First-principles data

With DFT (r2SCAN), we obtain for Cu2MnI4 (space group I-42m, tetragonal) a maximum local magnetic moment of 4.41 μ_B, a saturation magnetization of 0.00 T and an energetic preference for ferromagnetism over the lowest-lying alternative ordering of -3 meV per magnetic atom.
With r2SCAN+U, we obtain for MgCo2Mn2O8 (space group Imm2) a maximum local magnetic moment of 2.65 μ_B, a saturation magnetization of 0.00 T and an energetic preference for ferromagnetism over the lowest-lying alternative ordering of -1 meV per magnetic atom.
With r2SCAN+U, we obtain for ordered W0.5Mo0.5O2 (space group Cmmm, orthorhombic) a maximum local magnetic moment of 1.74 μ_B, a saturation magnetization of 0.66 T and an energetic preference for ferromagnetism over the lowest-lying alternative ordering of 18 meV per magnetic atom.
With DFT (r2SCAN), we obtain for Pr4Ga3Ge (space group Pmm2, orthorhombic) (remark: 4f moments left out; the magnetic order is undecided) a maximum local magnetic moment of 0.15 μ_B, a saturation magnetization of 0.05 T, an absolute spin polarisation at the Fermi level of 34 % and an energetic preference for ferromagnetism over the lowest-lying alternative ordering of 1 meV per magnetic atom.
Calculations on Cu2CoTeO6 (space group I212121, orthorhombic) with r2SCAN+U yield a maximum local magnetic moment of 2.59 μ_B, a saturation magnetization of 0.00 T and an energetic preference for ferromagnetism over the lowest-lying alternative ordering of -9 meV per magnetic atom.
With DFT (r2SCAN), we obtain for MnCo3 (space group Fm-3m, cubic) a maximum local magnetic moment of 3.36 μ_B, a saturation magnetization of 2.30 T, an absolute spin polarisation at the Fermi level of 55 % and an energetic preference for ferromagnetism over the lowest-lying alternative ordering of 218 meV per magnetic atom. In the lab, Co0.75Mn0.25 (alloy, Fm-3m) shows an ordered moment of 0.6 μB (for Co, average moment) and a saturation moment per atom of 0.5 μB (magnetisation).
With r2SCAN+U, we obtain for Zn2V4O9 (space group C2/c, monoclinic) (remark: the magnetic order is undecided) a maximum local magnetic moment of 1.47 μ_B, a saturation magnetization of 0.00 T and an energetic preference for ferromagnetism over the lowest-lying alternative ordering of -5 meV per magnetic atom.
Calculations on Ni3O4 (space group Cmmm, orthorhombic) with r2SCAN+U yield a maximum local magnetic moment of 1.66 μ_B, a saturation magnetization of 0.00 T and an energetic preference for ferromagnetism over the lowest-lying alternative ordering of -105 meV per magnetic atom.